Relaxed structures from a DFT study of Cr on Al's site in AlF3 (R-3c)

They can include metastable forms and reference structures, such as a clean host or a free molecule. Learned potentials proposed many of the starting structures, and made any amorphous part.

A periodic cell (Al37CrF114, charge -1, atomic moments summing to 3.6 μB), relaxed in r2SCAN:
152
Lattice="0 0 -12.4844 7.326 9.8692 4.1615 12.21 -1.4099 -4.1615" pbc="T T T"
F 12.803 0.112 -15.504
Al 12.227 1.435 -14.551
F 6.32 0.341 -13.509
F 11.189 0.363 -13.512
F 8.748 1.067 -13.513
F 11.772 2.837 -13.518
F 13.644 1.142 -13.44
Al 4.866 0.002 -12.483
Al 9.764 -0.002 -12.479
Al 12.212 4.235 -12.484
F 10.77 3.906 -11.457
F 10.778 -1.062 -11.436
F 3.447 -0.376 -11.445
F 8.335 -0.323 -11.419
F 5.293 1.407 -11.433
F 10.179 1.417 -11.443
F 8.332 3.157 -11.443
F 13.224 3.167 -11.445
F 5.89 3.883 -11.444
F 15.669 3.881 -11.445
F 12.636 5.643 -11.45
F 15.609 7.359 -11.416
F 17.95 8.205 -11.351
Al 4.871 2.822 -10.402
Al 9.771 2.831 -10.408
Al 14.656 2.815 -10.405
Al 12.214 7.053 -10.412
Al 17.08 7.053 -10.383
F 2.042 -0.014 -9.354
F 6.888 0.007 -9.372
F 11.801 0.01 -9.384
F 3.871 1.753 -9.357
F 8.746 1.766 -9.369
F 13.643 1.76 -9.362
F 6.306 2.486 -9.366
F 11.235 2.512 -9.418
F 9.353 4.237 -9.369
F 14.234 4.228 -9.367
F 6.317 5.892 -9.392
F 11.204 5.973 -9.385
F 16.085 5.961 -9.352
F 8.757 6.699 -9.362
F 13.642 6.705 -9.367
F 11.798 8.463 -9.375
F 4.449 4.217 -9.349
F 16.62 8.428 -9.283
Al 2.438 1.407 -8.324
Al 7.313 1.418 -8.332
Al 12.195 1.42 -8.335
Al 4.896 5.639 -8.322
Al 9.78 5.649 -8.32
Al 14.65 5.636 -8.323
F 10.665 1.145 -7.442
F 3.457 0.341 -7.279
F 8.29 0.326 -7.303
F 13.217 0.36 -7.3
F 1.016 1.059 -7.279
F 5.882 1.077 -7.289
F 2.878 2.803 -7.255
F 7.734 2.825 -7.284
F 12.628 2.815 -7.285
F 10.785 4.531 -7.307
F 5.895 4.571 -7.268
F 15.657 4.564 -7.284
F 8.351 5.296 -7.279
F 13.218 5.29 -7.288
F 5.294 7.049 -7.279
F 15.064 7.048 -7.282
F 13.221 8.802 -7.286
F 10.323 6.968 -7.231
F 8.358 8.442 -7.131
Al 9.746 0.069 -6.279
Al 0 0 -6.242
Al 4.887 -0.002 -6.242
Al 7.333 4.238 -6.237
Al 12.202 4.221 -6.247
Al 9.79 8.39 -6.205
Al 14.649 8.462 -6.242
F 11.178 0.017 -5.353
F 9.213 1.491 -5.254
F 6.315 -0.343 -5.199
F 4.471 1.411 -5.202
F 14.242 1.41 -5.206
F 6.317 3.17 -5.196
F 11.184 3.164 -5.206
F 3.878 3.895 -5.2
F 8.751 3.928 -5.178
F 13.641 3.889 -5.216
F 6.908 5.644 -5.199
F 11.801 5.634 -5.2
F 16.658 5.656 -5.23
F 13.654 7.383 -5.195
F 18.52 7.401 -5.205
F 6.319 8.1 -5.185
F 11.246 8.134 -5.182
F 16.079 8.119 -5.205
F 8.87 7.315 -5.043
Al 4.886 2.823 -4.161
Al 9.756 2.81 -4.164
Al 14.639 2.82 -4.163
Al 12.223 7.042 -4.153
Al 17.098 7.052 -4.16
Al 7.341 7.04 -4.149
F 2.916 0.032 -3.202
F 7.738 -0.004 -3.109
F 5.894 1.755 -3.117
F 10.779 1.76 -3.122
F 3.451 2.498 -3.132
F 8.332 2.486 -3.099
F 13.218 2.568 -3.092
F 5.302 4.231 -3.118
F 10.183 4.222 -3.115
F 15.087 4.242 -3.136
F 8.301 5.948 -3.067
F 13.23 5.973 -3.118
F 5.892 6.699 -3.122
F 10.789 6.693 -3.115
F 15.665 6.706 -3.127
F 7.735 8.449 -3.1
F 12.648 8.453 -3.112
F 17.494 8.474 -3.13
Al 2.455 1.406 -2.101
Al 7.322 1.406 -2.072
Al 4.88 5.644 -2.079
Al 9.765 5.628 -2.077
Al 14.665 5.637 -2.082
F 1.585 0.254 -1.133
F 3.927 1.101 -1.068
F 14.243 7.053 -1.051
F 11.201 8.783 -1.065
F 6.899 2.817 -1.035
F 3.867 4.579 -1.04
F 8.766 4.554 -1.027
F 13.646 4.577 -1.04
F 6.311 5.292 -1.04
F 11.204 5.303 -1.041
F 16.091 5.288 -1.045
F 9.356 7.043 -1.041
F 16.089 8.835 -1.04
F 8.758 9.521 -1.049
Cr 0 0 0
Al 7.323 4.225 0
Al 9.772 8.461 -0.006
Al 14.67 8.458 -0.002
F 3.445 3.171 1.045
F 7.764 5.622 1.034
F 5.892 7.317 0.955
F 10.788 7.392 1.028
F 8.347 8.097 1.027
F 13.216 8.118 1.024
Al 7.309 7.024 2.067
F 6.733 8.347 3.02

A periodic cell (Al37CrF114, atomic moments summing to 2.8 μB), relaxed in r2SCAN:
152
Lattice="0 0 -12.4844 7.326 9.8692 4.1615 12.21 -1.4099 -4.1615" pbc="T T T"
F 12.72 0.047 -15.556
Al 12.213 1.437 -14.543
F 6.319 0.337 -13.522
F 11.193 0.346 -13.526
F 8.755 1.062 -13.525
F 13.637 1.099 -13.487
F 11.774 2.835 -13.516
Al 4.881 0.002 -12.485
Al 9.764 0 -12.479
Al 12.21 4.24 -12.477
F 3.443 -0.348 -11.45
F 10.781 -1.064 -11.443
F 8.334 -0.334 -11.433
F 5.295 1.409 -11.44
F 10.187 1.413 -11.445
F 3.447 3.162 -11.441
F 8.336 3.155 -11.447
F 13.224 3.167 -11.443
F 5.894 3.885 -11.448
F 10.777 3.897 -11.441
F 15.665 3.893 -11.443
F 12.633 5.646 -11.44
F 15.638 7.377 -11.429
F 18.019 8.173 -11.395
Al 4.878 2.823 -10.404
Al 9.767 2.823 -10.405
Al 14.655 2.822 -10.403
Al 17.07 7.04 -10.381
Al 12.21 7.056 -10.403
F 2.028 0.002 -9.364
F 6.897 0.003 -9.367
F 11.795 0.001 -9.365
F 3.868 1.755 -9.363
F 8.753 1.756 -9.364
F 13.643 1.753 -9.362
F 6.31 2.484 -9.366
F 11.204 2.484 -9.374
F 4.458 4.228 -9.36
F 9.345 4.234 -9.365
F 14.227 4.228 -9.36
F 6.315 5.952 -9.379
F 11.194 5.988 -9.367
F 16.078 5.961 -9.353
F 8.746 6.713 -9.358
F 13.638 6.708 -9.359
F 11.788 8.465 -9.366
F 16.649 8.441 -9.325
Al 2.443 1.413 -8.318
Al 7.317 1.415 -8.33
Al 12.207 1.413 -8.328
Al 4.887 5.641 -8.323
Al 9.769 5.642 -8.322
Al 14.643 5.635 -8.316
F 3.455 0.34 -7.283
F 8.316 0.334 -7.293
F 13.222 0.348 -7.282
F 1.013 1.065 -7.281
F 5.89 1.072 -7.286
F 10.751 1.081 -7.321
F 2.869 2.818 -7.271
F 7.743 2.821 -7.286
F 12.624 2.818 -7.283
F 5.898 4.579 -7.279
F 10.777 4.565 -7.286
F 15.656 4.565 -7.279
F 8.341 5.302 -7.28
F 13.214 5.298 -7.279
F 10.213 7.035 -7.267
F 15.066 7.049 -7.281
F 5.303 7.061 -7.288
F 13.216 8.8 -7.281
F 8.333 8.699 -7.234
Al 9.747 0.016 -6.265
Al 0 0 -6.242
Al 4.887 -0.001 -6.243
Al 7.331 4.232 -6.243
Al 12.205 4.227 -6.242
Al 9.789 8.444 -6.22
Al 14.649 8.461 -6.241
F 11.203 -0.24 -5.251
F 6.32 -0.341 -5.203
F 4.47 1.411 -5.204
F 9.323 1.425 -5.218
F 14.233 1.398 -5.197
F 6.322 3.161 -5.205
F 11.195 3.157 -5.204
F 3.88 3.894 -5.206
F 8.758 3.895 -5.199
F 13.638 3.88 -5.206
F 6.912 5.641 -5.202
F 11.793 5.638 -5.198
F 16.666 5.641 -5.214
F 8.785 7.379 -5.164
F 13.646 7.387 -5.198
F 18.522 7.395 -5.204
F 6.314 8.111 -5.203
F 11.22 8.125 -5.192
F 16.081 8.119 -5.202
Al 4.893 2.824 -4.169
Al 9.767 2.817 -4.162
Al 14.649 2.819 -4.161
Al 7.329 7.046 -4.156
Al 12.219 7.045 -4.155
Al 17.093 7.046 -4.167
F 2.886 0.018 -3.16
F 7.748 -0.005 -3.119
F 10.789 1.746 -3.127
F 5.898 1.752 -3.125
F 3.458 2.499 -3.132
F 8.342 2.472 -3.118
F 13.221 2.508 -3.106
F 5.309 4.232 -3.124
F 10.191 4.225 -3.12
F 15.078 4.231 -3.125
F 8.332 5.975 -3.11
F 13.226 5.976 -3.118
F 5.893 6.706 -3.122
F 10.783 6.703 -3.121
F 15.668 6.704 -3.122
F 7.741 8.459 -3.12
F 12.639 8.456 -3.118
F 17.508 8.457 -3.12
Al 2.466 1.42 -2.104
Al 7.326 1.404 -2.082
Al 4.881 5.638 -2.082
Al 9.769 5.636 -2.08
Al 14.657 5.637 -2.081
F 1.516 0.287 -1.09
F 3.898 1.083 -1.056
F 11.202 8.793 -1.052
F 6.903 2.813 -1.044
F 3.871 4.567 -1.042
F 8.758 4.562 -1.044
F 13.642 4.574 -1.037
F 6.312 5.293 -1.042
F 11.2 5.304 -1.037
F 16.089 5.297 -1.043
F 9.349 7.046 -1.04
F 14.241 7.051 -1.045
F 16.093 8.807 -1.034
F 8.755 9.523 -1.042
Cr 0 0 0
Al 7.326 4.22 -0.008
Al 9.772 8.46 -0.006
Al 14.654 8.457 0
F 7.761 5.624 1.031
F 5.899 7.36 1.002
F 10.781 7.397 1.04
F 8.343 8.113 1.041
F 13.217 8.122 1.037
Al 7.323 7.023 2.058
F 6.816 8.413 3.071

A periodic cell (Al15CrF48, charge +2, net moment 1 μB), relaxed in HSE06:
64
Lattice="-4.884 -8.4593 0 -9.768 0 0 -4.884 -2.8198 -8.323" pbc="T T T"
F -9.266 -9.952 -7.319
F -14.286 -9.882 -7.281
F -16.062 -8.063 -7.282
F -11.135 -8.149 -7.331
F -13.599 -7.435 -7.283
F -8.744 -7.423 -7.252
F -11.816 -5.638 -7.25
F -6.912 -5.58 -7.328
F -13.744 -3.907 -7.295
F -8.74 -3.866 -7.254
F -11.247 -3.2 -7.327
F -6.309 -3.048 -7.312
Al -14.649 -8.46 -6.24
Al -9.802 -8.35 -6.163
Al -12.101 -4.253 -6.168
Al -7.389 -4.302 -6.176
F -10.783 -9.524 -5.252
F -5.89 -4.579 -5.251
F -12.622 -2.812 -5.253
F -15.694 -9.493 -5.198
F -13.231 -8.847 -5.2
F -8.381 -8.799 -5.19
F -15.022 -7.038 -5.201
F -10.302 -6.99 -5.193
F -8.327 -5.412 -5.194
F -13.191 -5.259 -5.185
F -10.678 -4.497 -5.183
F -7.722 -2.858 -5.186
Al -14.65 -5.64 -4.163
Al -9.766 -5.639 -4.162
Al -12.208 -1.41 -4.163
Al -7.324 -1.41 -4.163
F -6.91 -8.467 -3.073
F -11.809 -8.421 -3.14
F -8.854 -6.782 -3.142
F -13.642 -6.699 -3.075
F -6.34 -6.02 -3.14
F -11.205 -5.867 -3.131
F -9.23 -4.289 -3.132
F -4.51 -4.241 -3.125
F -11.15 -2.481 -3.136
F -6.3 -2.432 -3.126
F -8.749 -1.755 -3.074
F -3.838 -1.786 -3.127
Al -7.431 -7.026 -2.158
Al -9.73 -2.929 -2.162
Al -12.143 -6.977 -2.149
Al -4.882 -2.819 -2.085
F -10.791 -7.413 -1.072
F -7.715 -5.641 -1.075
F -10.787 -3.856 -1.073
F -13.222 -8.231 -1.014
F -8.284 -8.079 -0.999
F -5.788 -7.372 -1.03
F -12.62 -5.699 -0.997
F -5.933 -3.845 -1.043
F -3.469 -3.216 -1.043
F -8.396 -3.13 -0.994
F -5.245 -1.397 -1.045
F -10.265 -1.327 -1.007
Al -12.208 -4.23 -0.001
Al -7.324 -4.23 -0.001
Cr -9.765 -0.001 -0.002
Al -4.882 0 -0.001

A periodic cell (Al15CrF48, charge +1, net moment 2 μB), relaxed in HSE06 with forces of up to 0.26 eV/Å left:
64
Lattice="-4.884 -8.4593 0 -9.768 0 0 -4.884 -2.8198 -8.323" pbc="T T T"
Al -12.209 -7.05 -8.311
Al -7.325 -7.048 -8.31
Al -9.767 -2.82 -8.311
Cr -4.887 -2.819 -8.309
F -14.268 -9.876 -7.269
F -9.287 -9.89 -7.263
F -16.072 -8.082 -7.266
F -11.165 -8.135 -7.299
F -13.618 -7.418 -7.269
F -8.745 -7.401 -7.25
F -11.806 -5.643 -7.251
F -6.909 -5.602 -7.298
F -13.689 -3.927 -7.265
F -8.75 -3.872 -7.251
F -11.229 -3.184 -7.301
F -6.322 -3.097 -7.263
Al -14.651 -8.459 -6.228
Al -9.781 -8.411 -6.194
Al -7.361 -4.266 -6.193
Al -12.159 -4.241 -6.193
F -15.682 -9.503 -5.187
F -10.787 -9.528 -5.22
F -13.229 -8.831 -5.189
F -8.361 -8.795 -5.172
F -15.039 -7.043 -5.187
F -10.236 -7.025 -5.185
F -8.332 -5.352 -5.184
F -13.204 -5.275 -5.171
F -5.891 -4.579 -5.218
F -10.733 -4.54 -5.184
F -12.626 -2.811 -5.22
F -7.734 -2.845 -5.172
Al -9.768 -5.64 -4.149
Al -4.883 -5.639 -4.149
Al -7.324 -1.41 -4.149
Al -2.441 -1.41 -4.149
F -6.908 -8.466 -3.079
F -11.802 -8.435 -3.126
F -13.645 -6.701 -3.078
F -8.8 -6.739 -3.114
F -6.331 -6.003 -3.127
F -11.203 -5.928 -3.114
F -9.298 -4.255 -3.112
F -4.495 -4.235 -3.11
F -11.172 -2.483 -3.127
F -6.304 -2.447 -3.108
F -8.747 -1.751 -3.079
F -3.853 -1.775 -3.111
Al -12.175 -7.013 -2.104
Al -7.374 -7.038 -2.104
Al -9.753 -2.869 -2.105
Al -4.883 -2.819 -2.069
F -13.213 -8.18 -1.032
F -8.306 -8.094 -0.998
F -10.785 -7.405 -1.047
F -5.843 -7.349 -1.032
F -12.623 -5.676 -0.998
F -7.731 -5.636 -1.048
F -10.787 -3.877 -1.047
F -5.917 -3.861 -1.029
F -3.462 -3.195 -1.031
F -8.369 -3.144 -0.999
F -10.245 -1.386 -1.035
F -5.269 -1.402 -1.029

A periodic cell (Al15CrF48, net moment 3 μB), relaxed in HSE06 with forces of up to 0.15 eV/Å left:
64
Lattice="-4.884 -8.4593 0 -9.768 0 0 -4.884 -2.8198 -8.323" pbc="T T T"
Al -12.209 -7.049 -8.31
Al -7.325 -7.049 -8.31
Al -9.767 -2.819 -8.31
Cr -4.883 -2.819 -8.31
F -14.253 -9.874 -7.265
F -16.076 -8.097 -7.263
F -11.179 -8.125 -7.289
F -13.627 -7.407 -7.266
F -8.747 -7.368 -7.251
F -6.911 -5.62 -7.288
F -8.781 -3.89 -7.25
F -11.214 -3.176 -7.29
F -9.264 -9.828 -7.226
F -11.774 -5.66 -7.249
F -13.645 -3.981 -7.228
F -6.392 -3.111 -7.228
Al -14.651 -8.459 -6.229
Al -9.764 -8.439 -6.216
Al -12.194 -4.242 -6.216
Al -7.344 -4.236 -6.216
F -15.675 -9.508 -5.19
F -10.79 -9.527 -5.208
F -13.229 -8.823 -5.193
F -15.047 -7.047 -5.191
F -10.206 -7.038 -5.189
F -8.336 -5.319 -5.188
F -10.76 -4.559 -5.187
F -5.89 -4.582 -5.208
F -12.623 -2.81 -5.208
F -8.349 -8.775 -5.149
F -13.192 -5.296 -5.147
F -7.757 -2.843 -5.149
Al -9.767 -5.639 -4.149
Al -4.883 -5.639 -4.149
Al -7.325 -1.41 -4.149
Al -2.441 -1.41 -4.149
F -6.342 -5.982 -3.151
F -6.911 -8.469 -3.091
F -11.777 -8.435 -3.149
F -13.645 -6.697 -3.09
F -8.774 -6.719 -3.11
F -11.199 -5.959 -3.11
F -9.328 -4.241 -3.109
F -4.488 -4.231 -3.107
F -11.185 -2.503 -3.149
F -6.305 -2.456 -3.105
F -8.745 -1.752 -3.09
F -3.859 -1.771 -3.107
Al -12.19 -7.042 -2.082
Al -7.34 -7.036 -2.082
Al -9.771 -2.839 -2.082
Al -4.883 -2.819 -2.068
F -13.143 -8.168 -1.07
F -5.889 -7.298 -1.07
F -10.27 -1.45 -1.072
F -8.32 -8.102 -1.008
F -10.753 -7.388 -1.048
F -12.622 -5.659 -1.009
F -7.76 -5.618 -1.048
F -10.788 -3.911 -1.047
F -5.908 -3.872 -1.032
F -8.355 -3.153 -1.009
F -3.458 -3.182 -1.034
F -5.281 -1.405 -1.032

A periodic cell (Al15CrF48, charge -1, net moment 4 μB), relaxed in HSE06:
64
Lattice="-4.884 -8.4593 0 -9.768 0 0 -4.884 -2.8198 -8.323" pbc="T T T"
F -14.258 -9.877 -7.269
F -16.076 -8.097 -7.273
F -11.183 -8.15 -7.315
F -13.621 -7.404 -7.269
F -8.745 -7.323 -7.255
F -6.908 -5.62 -7.308
F -8.808 -3.907 -7.258
F -11.212 -3.198 -7.309
F -9.178 -9.771 -7.184
F -11.678 -5.723 -7.23
F -6.481 -3.069 -7.204
F -13.611 -4.227 -7.139
Al -14.648 -8.457 -6.246
Al -9.751 -8.445 -6.239
Al -12.189 -4.287 -6.217
Al -7.334 -4.222 -6.237
F -15.675 -9.494 -5.206
F -10.792 -9.529 -5.22
F -13.231 -8.831 -5.213
F -15.028 -7.044 -5.217
F -10.21 -7.036 -5.21
F -8.328 -5.318 -5.204
F -5.856 -4.571 -5.246
F -10.735 -4.547 -5.193
F -12.614 -2.809 -5.23
F -8.35 -8.742 -5.115
F -7.777 -2.86 -5.12
F -13.115 -5.341 -5.046
Al -14.65 -5.64 -4.163
Al -9.766 -5.64 -4.163
Al -12.208 -1.41 -4.163
Al -7.324 -1.41 -4.162
F -6.417 -5.938 -3.28
F -11.754 -8.419 -3.205
F -11.182 -2.538 -3.211
F -6.918 -8.47 -3.096
F -13.676 -6.709 -3.079
F -8.796 -6.732 -3.132
F -11.203 -5.962 -3.121
F -9.322 -4.243 -3.115
F -4.503 -4.235 -3.109
F -6.301 -2.449 -3.113
F -8.74 -1.75 -3.106
F -3.856 -1.785 -3.12
Al -12.198 -7.058 -2.089
Al -7.342 -6.992 -2.108
Al -9.781 -2.834 -2.086
Al -4.883 -2.822 -2.079
F -5.92 -7.052 -1.186
F -13.051 -8.21 -1.121
F -10.723 -7.371 -1.068
F -7.854 -5.556 -1.095
F -10.787 -3.956 -1.07
F -5.911 -3.875 -1.056
F -3.455 -3.182 -1.053
F -10.354 -1.509 -1.141
F -5.274 -1.403 -1.057
F -8.319 -8.081 -1.016
F -12.623 -5.659 -1.017
F -8.349 -3.13 -1.01
Al -12.208 -4.23 -0.001
Al -7.324 -4.23 -0.001
Cr -9.766 0 -0.001
Al -4.882 0 -0.001

A periodic cell (Al15CrF48, charge +3), relaxed in HSE06 with forces of up to 0.15 eV/Å left:
64
Lattice="-4.884 -8.4593 0 -9.768 0 0 -4.884 -2.8198 -8.323" pbc="T T T"
F -11.107 -8.164 -7.353
F -6.91 -5.54 -7.353
F -11.282 -3.218 -7.355
F -9.183 -10.008 -7.334
F -14.318 -9.891 -7.277
F -16.055 -8.034 -7.279
F -13.579 -7.456 -7.28
F -13.84 -3.961 -7.34
F -6.276 -2.953 -7.342
F -8.741 -7.419 -7.232
F -11.822 -5.64 -7.231
F -8.737 -3.862 -7.232
Al -14.649 -8.459 -6.239
Al -9.818 -8.299 -6.131
Al -7.436 -4.356 -6.131
Al -12.043 -4.264 -6.131
F -10.784 -9.523 -5.276
F -5.891 -4.581 -5.278
F -12.62 -2.813 -5.28
F -15.71 -9.475 -5.196
F -13.238 -8.869 -5.198
F -8.405 -8.786 -5.173
F -14.999 -7.031 -5.199
F -10.378 -6.958 -5.186
F -8.318 -5.509 -5.184
F -13.171 -5.243 -5.173
F -10.602 -4.45 -5.185
F -7.719 -2.887 -5.175
Al -14.65 -5.64 -4.162
Al -9.767 -5.64 -4.161
Al -12.208 -1.41 -4.163
Al -7.324 -1.41 -4.163
F -11.812 -8.394 -3.15
F -6.362 -6.036 -3.154
F -11.127 -2.492 -3.152
F -8.93 -6.83 -3.139
F -11.215 -5.771 -3.139
F -9.155 -4.322 -3.138
F -4.532 -4.248 -3.127
F -6.294 -2.41 -3.128
F -3.822 -1.804 -3.13
F -6.913 -8.467 -3.046
F -13.641 -6.7 -3.047
F -8.746 -1.756 -3.049
Al -7.488 -7.015 -2.194
Al -12.098 -6.925 -2.193
Al -9.714 -2.98 -2.194
Al -4.882 -2.82 -2.086
F -10.794 -7.419 -1.093
F -7.71 -5.64 -1.095
F -10.791 -3.858 -1.091
F -13.254 -8.323 -0.987
F -8.249 -8.062 -0.971
F -5.689 -7.317 -0.989
F -12.622 -5.739 -0.972
F -5.953 -3.822 -1.046
F -3.476 -3.245 -1.046
F -8.425 -3.115 -0.972
F -5.214 -1.389 -1.048
F -10.343 -1.27 -0.993
Cr -4.882 -8.456 -0.001
Al -12.208 -4.23 -0.001
Al -7.324 -4.23 -0.001
Al -4.881 0 -0.001

A periodic cell (Al15CrF48, charge -3), relaxed in HSE06:
64
Lattice="-4.884 -8.4593 0 -9.768 0 0 -4.884 -2.8198 -8.323" pbc="T T T"
F -14.207 -9.888 -7.266
F -11.194 -8.157 -7.305
F -16.094 -8.141 -7.269
F -13.638 -7.382 -7.275
F -8.757 -7.279 -7.263
F -11.676 -5.703 -7.255
F -6.871 -5.636 -7.301
F -8.847 -3.964 -7.26
F -11.22 -3.16 -7.313
F -9.121 -9.726 -7.242
F -13.622 -4.19 -7.215
F -6.55 -3.06 -7.24
Al -9.732 -8.461 -6.257
Al -12.208 -4.265 -6.252
Al -7.336 -4.219 -6.253
Al -14.644 -8.466 -6.248
F -10.766 -9.569 -5.236
F -15.65 -9.538 -5.208
F -13.207 -8.799 -5.212
F -15.067 -7.052 -5.215
F -10.211 -7.051 -5.209
F -8.31 -5.34 -5.206
F -5.857 -4.559 -5.234
F -10.743 -4.547 -5.21
F -12.65 -2.81 -5.242
F -8.317 -8.724 -5.125
F -13.135 -5.351 -5.106
F -7.813 -2.862 -5.122
Al -14.642 -5.647 -4.164
Al -9.757 -5.646 -4.166
Al -12.201 -1.419 -4.167
Al -7.318 -1.417 -4.165
F -11.704 -8.432 -3.208
F -6.376 -5.944 -3.215
F -11.199 -2.576 -3.216
F -6.869 -8.484 -3.094
F -13.663 -6.737 -3.092
F -8.769 -6.746 -3.125
F -11.205 -5.951 -3.128
F -9.299 -4.242 -3.124
F -4.451 -4.239 -3.114
F -6.312 -2.492 -3.116
F -3.869 -1.755 -3.124
F -8.756 -1.722 -3.094
Al -12.178 -7.07 -2.079
Al -7.309 -7.032 -2.077
Al -9.788 -2.836 -2.076
Al -4.875 -2.826 -2.082
F -12.962 -8.233 -1.091
F -10.667 -7.328 -1.071
F -5.903 -7.124 -1.097
F -7.84 -5.592 -1.076
F -10.761 -4.023 -1.072
F -5.881 -3.91 -1.054
F -3.425 -3.151 -1.059
F -10.432 -1.582 -1.099
F -5.311 -1.405 -1.063
F -8.3 -8.137 -1.021
F -12.65 -5.657 -1.028
F -8.33 -3.133 -1.023
Al -12.2 -4.237 -0.005
Al -7.319 -4.236 -0.004
Cr -9.759 -0.014 -0.006
Al -4.875 -0.007 -0.003

A periodic cell (Al15CrF48, charge -3, net moment 4 μB), relaxed in HSE06:
64
Lattice="-4.884 -8.4593 0 -9.768 0 0 -4.884 -2.8198 -8.323" pbc="T T T"
F -14.234 -9.89 -7.26
F -11.164 -8.164 -7.324
F -16.087 -8.115 -7.259
F -13.618 -7.398 -7.261
F -6.874 -5.62 -7.317
F -8.863 -3.966 -7.254
F -11.227 -3.186 -7.323
F -8.755 -7.225 -7.249
F -11.634 -5.732 -7.243
F -6.63 -2.992 -7.155
F -8.933 -9.638 -7.131
F -13.633 -4.364 -7.124
Al -14.644 -8.465 -6.249
Al -9.711 -8.441 -6.24
Al -12.204 -4.291 -6.234
Al -7.344 -4.218 -6.242
F -12.657 -2.801 -5.261
F -10.772 -9.569 -5.25
F -15.671 -9.51 -5.217
F -13.222 -8.827 -5.216
F -15.036 -7.05 -5.222
F -10.234 -7.038 -5.21
F -8.316 -5.353 -5.211
F -5.844 -4.562 -5.249
F -10.729 -4.54 -5.208
F -7.834 -2.892 -5.06
F -8.338 -8.667 -5.02
F -13.085 -5.365 -5.017
Al -14.643 -5.648 -4.164
Al -9.758 -5.647 -4.166
Al -12.202 -1.418 -4.165
Al -7.318 -1.417 -4.165
F -11.682 -8.401 -3.273
F -6.432 -5.931 -3.311
F -11.181 -2.63 -3.313
F -6.863 -8.493 -3.07
F -8.789 -6.755 -3.124
F -13.675 -6.734 -3.08
F -11.201 -5.94 -3.12
F -9.284 -4.256 -3.121
F -4.483 -4.245 -3.107
F -6.297 -2.467 -3.114
F -3.849 -1.785 -3.113
F -8.748 -1.726 -3.082
Al -12.171 -7.076 -2.09
Al -7.315 -7.004 -2.095
Al -9.81 -2.854 -2.092
Al -4.875 -2.83 -2.081
F -12.878 -8.307 -1.177
F -5.89 -6.931 -1.2
F -10.596 -1.659 -1.204
F -10.651 -7.326 -1.078
F -7.888 -5.561 -1.088
F -10.765 -4.072 -1.082
F -5.903 -3.895 -1.07
F -3.433 -3.18 -1.07
F -5.285 -1.404 -1.07
F -8.292 -8.109 -1.007
F -12.644 -5.677 -1.013
F -8.358 -3.129 -1.005
Al -12.202 -4.238 -0.004
Al -7.319 -4.237 -0.004
Cr -9.755 -0.013 -0.011
Al -4.875 -0.007 -0.004

A periodic cell (Al15CrF48, charge -2, net moment 5 μB), relaxed in HSE06:
64
Lattice="-4.884 -8.4593 0 -9.768 0 0 -4.884 -2.8198 -8.323" pbc="T T T"
F -14.265 -9.883 -7.257
F -16.081 -8.088 -7.257
F -11.161 -8.142 -7.323
F -13.61 -7.413 -7.255
F -6.898 -5.609 -7.317
F -11.226 -3.194 -7.324
F -8.749 -7.226 -7.239
F -11.65 -5.731 -7.235
F -8.869 -3.942 -7.243
F -8.954 -9.637 -7.118
F -13.633 -4.349 -7.117
F -6.632 -2.986 -7.141
Al -14.652 -8.457 -6.248
Al -9.72 -8.431 -6.236
Al -12.209 -4.283 -6.231
Al -7.351 -4.211 -6.239
F -12.64 -2.792 -5.256
F -15.689 -9.48 -5.214
F -10.794 -9.541 -5.246
F -13.243 -8.845 -5.212
F -15.016 -7.044 -5.22
F -10.223 -7.029 -5.205
F -8.332 -5.329 -5.206
F -5.859 -4.571 -5.247
F -10.743 -4.548 -5.202
F -8.359 -8.674 -5.009
F -13.097 -5.339 -5.006
F -7.821 -2.888 -5.047
Al -14.65 -5.64 -4.163
Al -9.766 -5.64 -4.163
Al -12.208 -1.41 -4.163
Al -7.324 -1.41 -4.163
F -11.711 -8.392 -3.278
F -6.435 -5.94 -3.319
F -11.172 -2.605 -3.317
F -6.891 -8.487 -3.069
F -13.673 -6.708 -3.078
F -8.788 -6.731 -3.123
F -11.2 -5.95 -3.119
F -9.309 -4.25 -3.121
F -4.516 -4.236 -3.105
F -6.288 -2.435 -3.113
F -3.843 -1.799 -3.111
F -8.738 -1.738 -3.079
Al -12.181 -7.068 -2.087
Al -7.322 -6.996 -2.094
Al -9.812 -2.848 -2.089
Al -4.88 -2.822 -2.078
F -12.9 -8.294 -1.184
F -5.898 -6.93 -1.208
F -10.577 -1.642 -1.208
F -10.663 -7.337 -1.082
F -7.881 -5.548 -1.091
F -10.782 -4.053 -1.086
F -5.922 -3.866 -1.07
F -3.451 -3.191 -1.068
F -5.267 -1.396 -1.069
F -8.305 -8.085 -1.001
F -12.633 -5.671 -1.008
F -8.37 -3.137 -1.002
Al -12.208 -4.23 -0.001
Al -7.324 -4.23 -0.001
Cr -9.766 0 -0.001
Al -4.882 0 -0.001
